Calculations on CaAlGa3O7 in P1 with r²SCAN yield a volumetric mass density of 4.057 g/cc, an average distance from each atom to its closest neighbor of 1.834 Å, a unit-cell parameter a of 5.575 Å, a b-axis lattice constant of 7.931 Å, a unit-cell parameter c of 7.947 Å and a mean interatomic distance between gallium and its 4 nearest neighbouring atoms of 1.845 Å.
Calculations on La2Pd2GaAs in P-6m2 with r²SCAN yield a volumetric mass density of 7.652 g/cc, an average distance from each atom to its closest neighbor of 2.766 Å, a unit-cell parameter a of 4.391 Å, a unit-cell parameter c of 8.258 Å and an average distance from the Ga site to its 3 nearest neighbors of 2.535 Å.
With r²SCAN, we obtain for Nb3In in Pm-3n (+0.5% isotropic strain within the (110) plane) a volumetric mass density of 8.733 g/cc, an average distance from each atom to its closest neighbor of 2.722 Å, a shortest Nb–neighbor distance in the first coordination shell of 2.632 Å, a largest Nb–ligand distance in the first coordination shell of 3.284 Å and a lattice strain Δd/d0 of the (110) planes of -0.995 %.
With PBEsol, we obtain for K2AuCoO4 in Pm a volumetric mass density of 4.494 g/cc, an average distance from each atom to its closest neighbor of 2.050 Å, a unit-cell parameter a of 4.422 Å, a b-axis lattice constant of 5.732 Å, a unit-cell parameter c of 6.210 Å and a conventional unit-cell parameter β of 110.8 degrees.
Calculations on Ba2SrZnS4 in Cmmm with r²SCAN yield a volumetric mass density of 3.984 g/cc, an average distance from each atom to its closest neighbor of 2.823 Å, a unit-cell parameter a of 8.646 Å, a b-axis lattice constant of 13.04 Å, a unit-cell parameter c of 4.110 Å and an average distance from the Zn site to its 6 nearest neighbors of 3.009 Å.
Calculations on KSrHgP in F-43m with r²SCAN yield a volumetric mass density of 5.234 g/cc, an average distance from each atom to its closest neighbor of 3.330 Å, a unit-cell parameter a of 7.690 Å and an average distance from the P site to its 8 nearest neighbors of 3.330 Å.
With r²SCAN, we obtain for CdY2Ag in P4/mmm a volumetric mass density of 6.624 g/cc, an average distance from each atom to its closest neighbor of 3.164 Å, a unit-cell parameter a of 3.664 Å, a unit-cell parameter c of 7.434 Å and an average distance from the Cd site to its 14 nearest neighbors of 3.429 Å.
With r²SCAN, we obtain for TiWPt6 in P-6m2 a volumetric mass density of 19.18 g/cc, an average distance from each atom to its closest neighbor of 2.727 Å, a unit-cell parameter a of 5.525 Å, a unit-cell parameter c of 4.593 Å and an average distance from the Ti site to its 12 nearest neighbors of 2.775 Å.
With r²SCAN, we obtain for V2Pd in Fd-3m a volumetric mass density of 8.465 g/cc, an average distance from each atom to its closest neighbor of 2.576 Å, a unit-cell parameter a of 6.889 Å and a min. NN distance for Pd of 2.856 Å.
Calculations on MgTe in F-43m (+1.6% biaxial strain in the (001) plane) with r²SCAN yield a volumetric mass density of 3.705 g/cc, an average distance from each atom to its closest neighbor of 2.808 Å, a shortest Mg–neighbor distance in the first coordination shell of 2.808 Å, a largest Mg–ligand distance in the first coordination shell of 2.808 Å and a lattice strain Δd/d0 of the (001) planes of -2.236 %. In experiments on unstrained MgTe (wurtzite, P63mc), the density is 3.85 g/cm³.
Calculations on TaNb2Mo2Rh in I4mm with r²SCAN yield a volumetric mass density of 11.12 g/cc, an average distance from each atom to its closest neighbor of 2.750 Å, a unit-cell parameter a of 4.553 Å, a unit-cell parameter c of 19.06 Å, a mean interatomic distance between tantalum and its 14 nearest neighbouring atoms of 2.961 Å and a mean interatomic distance between niobium and its 14 nearest neighbouring atoms of 2.959 Å.
Calculations on IrNi in Pm-3m with r²SCAN yield a volumetric mass density of 16.91 g/cc, an average distance from each atom to its closest neighbor of 2.520 Å, a unit-cell parameter a of 2.910 Å and an average distance from the Ni site to its 8 nearest neighbors of 2.520 Å.
With HSE06, we obtain for Zn6SeS5 in P-62m a volumetric mass density of 5.144 g/cc, an average distance from each atom to its closest neighbor of 2.510 Å, a unit-cell parameter a of 6.294 Å, a unit-cell parameter c of 5.942 Å and an average distance from the Zn site to its 6 nearest neighbors of 2.572 Å.
With r²SCAN, we obtain for Mg2Cd2SeS3 in Pmm2 a volumetric mass density of 4.720 g/cc, an average distance from each atom to its closest neighbor of 2.662 Å, a unit-cell parameter a of 3.820 Å, a b-axis lattice constant of 5.400 Å, a unit-cell parameter c of 7.652 Å and a mean interatomic distance between sulfur and its 6 nearest neighbouring atoms of 2.694 Å.
With PBEsol, we obtain for PrRuSi in P4/nmm (remark: doubtful: a missing or small moment may come from starting with too little spin, or none) a volumetric mass density of 7.980 g/cc, an average distance from each atom to its closest neighbor of 2.607 Å, a unit-cell parameter a of 4.149 Å, a unit-cell parameter c of 6.530 Å and an average distance from the Ru site to its 4 nearest neighbors of 2.424 Å. Experiment gives it a = 4.192, c = 6.88 Å (diffraction).
With r²SCAN, we obtain for Cu2GaBS4 in I-4 a volumetric mass density of 4.289 g/cc, an average distance from each atom to its closest neighbor of 2.075 Å, a unit-cell parameter a of 5.139 Å, a unit-cell parameter c of 9.846 Å, a mean interatomic distance between boron and its 4 nearest neighbouring atoms of 1.947 Å and a mean interatomic distance between gallium and its 4 nearest neighbouring atoms of 2.287 Å.